Calculated properties

r2SCAN+U predicts that Cs2MnO4 (Pnma) has an average volume per atom of 21.1 Å³ per atom. In the lab, it shows a volume of 20.99 Å³/atom (diffraction).
GGA-PBE predicts that CoTeBr (P3m1, No. 156) has an average volume per atom of 27.8 Å³ per atom.
r2SCAN+rVV10 gives LiOH (Imm2, No. 44) an average volume per atom of 7.0 Å³ per atom. Measurements on LiOH (P4/nmm) find a volume of 9.08 Å³/atom (diffraction).
r2SCAN+D4 predicts that Bi₂O₂S (Pnnm, No. 58) has an average volume per atom of 17.7 Å³ per atom.
r2SCAN+D4 gives (C₂H₆O)(Cl₂) (P2/c, No. 13) an average volume per atom of 12.0 Å³ per atom.
rev-vdW-DF2 gives NH₃Br (Cm, No. 8) an average volume per atom of 17.8 Å³ per atom.
r²SCAN gives KSbKr₂F₆ (Fm3̄m, No. 225) an average volume per atom of 20.7 Å³ per atom.
r2SCAN+D4 gives (C₃N₃Cl₃)(Cl₂)₂ (Cm, No. 8) an average volume per atom of 20.2 Å³ per atom.